First-principles data

At the r2SCAN+rVV10 level, (NO2)OsF6 (Cmmm) shows a volume per atom of 12.6 A^3/atom. At the r2SCAN level, SrCaPdO3 (C2/m) shows a volume per atom of 14.1 A^3/atom. At the r2SCAN level, Li2CaSnS4 (I-42m) shows a volume per atom of 21.5 A^3/atom. At the r2SCAN level, Y2InNpO8 (Cmmm) shows a volume per atom of 14.3 A^3/atom. At the r2SCAN+rVV10 level, ZrInBi (P4/nmm) shows a volume per atom of 25.6 A^3/atom. According to r2SCAN+rVV10, Ca2YTe3 (Immm) has a volume per atom of 30.5 A^3/atom. At the r2SCAN level, Hf2Co2Al (Immm) shows a volume per atom of 15.5 A^3/atom. At the r2SCAN level, Cu11Zn (P2/m) shows a volume per atom of 11.6 A^3/atom. At the r2SCAN level, Rh5Zn2InB2 (P4/mbm) shows a volume per atom of 13.1 A^3/atom. According to r2SCAN, Ni2Pd5Au5 (C2/m) has a volume per atom of 15.4 A^3/atom. At the r2SCAN level, La4Ni3RuSi4 (P-4m2) shows a volume per atom of 20.5 A^3/atom. According to r2SCAN, Na3Sc2InSe6 (C2/m) has a volume per atom of 23.4 A^3/atom. According to r2SCAN, CaPd2Zn2 (I4/mmm) has a volume per atom of 18.3 A^3/atom. At the r2SCAN+rVV10 level, Cs5PaSe5 (C2) shows a volume per atom of 42.3 A^3/atom. According to r2SCAN, MgRu4Sn3 (I4/mmm) has a volume per atom of 15.9 A^3/atom. According to r2SCAN, FePd2Cu2 (C2/m) has a volume per atom of 13.1 A^3/atom. At the r2SCAN level, Sc8CoGa2 (C2/m) shows a volume per atom of 20.8 A^3/atom. According to r2SCAN+rVV10, C16H16N6O12 (P-1) has a volume per atom of 9.7 A^3/atom. According to r2SCAN, Ti3NbPd12 (P4/mmm) has a volume per atom of 14.9 A^3/atom. According to r2SCAN, Zr3Co2AuAl3 (P-62m) has a volume per atom of 16.8 A^3/atom. According to r2SCAN+rVV10, CaAg4Br8 (R-3m) has a volume per atom of 27.8 A^3/atom. According to r2SCAN+rVV10, Ag2In2TeS3 (C2) has a volume per atom of 26.2 A^3/atom. According to r2SCAN+rVV10, KNa2InCl4 (P2/m) has a volume per atom of 26.0 A^3/atom. According to r2SCAN+rVV10, C6H6FN (Pca21) has a volume per atom of 8.7 A^3/atom. Experiment gives C6H6FN (Pca21) a volume of 9.41 Å³/atom (220 K, diffraction).